Simulation summary

Calculations on ScB<sub>2</sub>N<sub>3</sub> in C2/m with LDA+SOC (remark: doubtful: it includes the strain energy of another functional's geometry) yield a ΔE<sub>f</sub> of -1.23 eV/atom.
With TPSS, we obtain for L12 Ni<sub>3</sub>Fe an atomic volume of 10.7 Å^3/atom. Measurements on it find a volume of 11.14 Å³/atom (diffraction).
Calculations on CuTe in P63/mmc with GGA-PBEsol yield an atomic volume of 24.1 Å^3/atom. Experiment gives CuTe (Pmmn) a volume of 21.37 Å³/atom (diffraction).
Calculations on 27R-SiC in R3m with r²SCAN yield a ΔE<sub>f</sub> of -0.35 eV/atom. Measurements on SiC (β, cubic, F-43m) find a formation enthalpy of -65.3 kJ/mol (298 K).
Calculations on 1H-CaAlSi (+0.5% biaxial strain in the (0001) plane) with GGA-PBE yield an atomic volume of 22.5 Å^3/atom.
With GGA-PBEsol, we obtain for CoCu in Fd-3m (remark: doubtful) a relative energy E<sub>rel</sub> (reference: R-3m ordering) of -8.083 meV/atom.
With GW (G₀W₀@PBE), we obtain for Sn<sub>2</sub>TiSiO<sub>8</sub> in I-4m2 a calculated energy band gap of 3.93 eV.
Calculations on Mg<sub>2</sub>STe in P3m1 (-1.2% biaxial strain in the (11-20) plane) with GW (G₀W₀@PBE) yield a calculated energy band gap of 2.69 eV.
With SevenNet-l3i5 (machine-learned potential), we obtain for In<sub>2</sub>AlAs<sub>3</sub> in P3m1 (remark: without LO-TO splitting) a highest optical phonon frequency at Γ of 320 1/cm.
With PET-MAD-S 1.6 (machine-learned potential), we obtain for Ru<sub>9</sub>Pt in P-6m2 (-0.5% biaxial strain in the (10-10) plane) an atomic volume of 13.6 Å^3/atom.
With r²SCAN, we obtain for cubic SrVO<sub>3</sub> a calculated energy band gap of 0.00 eV.
Calculations on Zn<sub>6</sub>SSe<sub>3</sub>Te<sub>2</sub> in P3m1 with optB88-vdW yield a single-crystal elastic constant C13 of 40.02 GPa, a single-crystal elastic constant C33 of 107.1 GPa and a single-crystal elastic constant C44 of 19.12 GPa.